Benchmark for LuSeH (P-6m2)

Lattice constant c. Calculations give 3.845 Å with HSE06 and 3.836 Å with r2SCAN. Experiment gives 3.824 Å.

Lattice constant a. Calculations give 3.738 Å with r2SCAN and 3.758 Å with HSE06. Experiment gives 3.747 Å.